Calculated properties

SbS2 (P21), on the lattice of AsS2 | rVV10 | highest Γ-point phonon frequency of the simulation cell 463.0 cm-1
common salt, (110) plane strained biaxially by +2.4% | rSCAN | V/N 22 A^3/atom [experiment: unstrained NaCl (Fm-3m): volume 22.42 Å³/atom (295 K, diffraction)]
InGa2Si (Pmmm) | PBEsol (remark: without LO-TO splitting) | highest phonon wavenumber at q = 0 (without LO–TO splitting) 201 cm-1
TlAu2Sb (R-3m, #166) | BEEF-vdW | V/N 27 A^3/atom
CrVO4-type indium orthovanadate | TM (remark: doubtful: the cell isn't fully relaxed) | V/N 14 A^3/atom [experiment: volume 13.53 Å³/atom (diffraction)]
SiGe (P4322), +2.4% uniaxial strain along [001] | r²SCAN | V/N 22 A^3/atom
SrCaZrPbO6 (R3, #146) | WC | V/N 14 A^3/atom
Ni2MgSb (Fm-3m, #225) | r²SCAN | V/N 14 A^3/atom [experiment: volume 13.84 Å³/atom (diffraction)]